Computed values

At the DFT-LDA level, rock salt scandium nitride (remark: without LO-TO splitting) shows a highest optical phonon frequency at Γ of 315 cm^-1. As measured, ScN (Fm-3m) has a highest zone-centre phonon of 340.7 cm⁻¹ (film, spectroscopic ellipsometry). At the PET-OMAD-S (machine-learned potential) level, RuZr2N3 in P-3m1 (remark: without LO-TO splitting) shows a highest optical phonon frequency at Γ of 578 cm^-1. At the SevenNet-l3i5 (machine-learned potential) level, ZnSiO3 in Cm (remark: without LO-TO splitting) shows a highest optical phonon frequency at Γ of 945 cm^-1. According to PET-OMAD-S (machine-learned potential), cubic perovskite lead metastannate (remark: without LO-TO splitting) has a highest optical phonon frequency at Γ of 666 cm^-1. According to GGA-PBEsol, CaZnO2 in P-4m2 (remark: without LO-TO splitting) has a highest optical phonon frequency at Γ of 477 cm^-1. At the r²SCAN level, ordered Sc$_{0.75}$Ga$_{0.25}$N in P4/mmm, no. 123 (remark: without LO-TO splitting) shows a highest optical phonon frequency at Γ of 706 cm^-1. At the vdW-DF-C09 level, cobalt(II) selenide in P6$_{3}$/mmc, no. 194 (4 GPa) (remark: without LO-TO splitting) shows a highest optical phonon frequency at Γ of 224 cm^-1. According to GGA-PBE, ZrSiC$_{2}$ in R3m, no. 160 ((0001)-plane biaxial strain: +4.5%, cell clamped out of plane) (remark: without LO-TO splitting) has a highest optical phonon frequency at Γ of 692 cm^-1.